As measured, unstrained SrSnO3 (Pnma) has a band gap of 3.9 eV (powder, 295 K, UV-Vis-NIR reflectance). With GW (G0W0 from PBE), we obtain for cubic strontium tin oxide (on the lattice of BaSnO3) a calculated electronic band gap of 2.68 eV.

When unstrained LiTaO3 (R3c) is measured, the band gap is 4.8 eV. Calculations on ferroelectric LiTaO3 [R3c] (+2.25% biaxial strain in the (0001) plane, other dimensions held) with DFT (LDA) yield a calculated electronic band gap of 3.56 eV.

With rev-vdW-DF2, we obtain for As3Al2B3N8 [#25] a calculated electronic band gap of 0.00 eV.

Experiment gives unstrained Ba2YInSe5 (Cmc21) a band gap of 2.31 eV (powder, diffuse reflectance). Calculations on Ba2YInSe5 [#36] (-0.5% biaxial strain in the (001) plane) with HSE06@PBE yield a calculated electronic band gap of 2.03 eV.